Comparing methods with experiment: highest zone-center phonon (calculated without LO-TO splitting)

cubic ZrV2O7 (Pa-3): calculated: HSE06 1072 cm⁻¹; r2SCAN 1046 cm⁻¹ | expt.: 1023 cm⁻¹ (powder, 295 K, Raman)
LaAgSb2 (P4/nmm): calculated: HSE06 154.2 cm⁻¹; r2SCAN 149.4 cm⁻¹; PET-OMAD-S (machine-learned potential) 151.2 cm⁻¹; PBEsol 160.5 cm⁻¹; r²SCAN+rVV10 156 cm⁻¹; PET-MAD-S 1.6 (machine-learned potential) 136 cm⁻¹; PET-OMat-S (machine-learned potential) 144 cm⁻¹ | expt.: 151 cm⁻¹ (single crystal, 295 K, Raman)
K2La2Ti3O10 (I4/mmm): calculated: r2SCAN 876 cm⁻¹ | expt.: 875 cm⁻¹ (powder, FT-Raman spectroscopy)
Na3SbSe3 (P213): calculated: r²SCAN+rVV10 227 cm⁻¹ | expt.: 214 cm⁻¹ (powder, FT-Raman)
β-V2O5: calculated: PBE+D3(BJ) 1068 cm⁻¹; r2SCAN 1103 cm⁻¹; r²SCAN+rVV10 1100 cm⁻¹; PET-MAD-S 1.6+D3(BJ) (machine-learned potential) 1057 cm⁻¹; PET-OMAD-S+D3(BJ) (machine-learned potential) 1078 cm⁻¹; r²SCAN+D3(BJ) 1103 cm⁻¹; rVV10 1045 cm⁻¹; HSE06+D3(BJ) 1160 cm⁻¹ | expt.: 1017 cm⁻¹ (powder, Raman spectroscopy)
C2H3N (Cmc21): calculated: r²SCAN+rVV10 3106 cm⁻¹ | expt.: 2996 cm⁻¹ (81 K, infrared transmission)
cubic Tl2SiF6 (Fm-3m): calculated: PBEsol 704.1 cm⁻¹; r2SCAN 721 cm⁻¹; HSE06 720 cm⁻¹ | expt.: 690 cm⁻¹ (powder, ATR infrared spectroscopy)
Pb(SCN)2 (C2/c): calculated: r²SCAN+rVV10 2067 cm⁻¹; r2SCAN 2066 cm⁻¹ | expt.: 2034 cm⁻¹ (powder, 295 K, Raman)